Computed values

formula  space group  case  method  result  experiment
rhombohedral K2Sn2O3  -  -  PBE+D3(BJ)  V/N 21.2 Å3/atom  volume 21.28 Å³/atom (diffraction)
1T-tantalum disulfide  -  -  DFT (PBEsol)  mean density of states in a window of roughly ±0.2 eV centred on E_F 0.471 states/eV per atom; average v_F 5.548 10⁵ m/s  -
trigonal Y3ScIn4Al4N12  P3m1  -  SevenNet-0+D3(BJ) (machine-learned potential)  K_0 178 GPa  -
rhombohedral Hg2Zn3S4Se  R3m  (11-20) surface, 7.9 Å thick film  DFT (PBE)  ionization potential (IP) 5.96 eV  -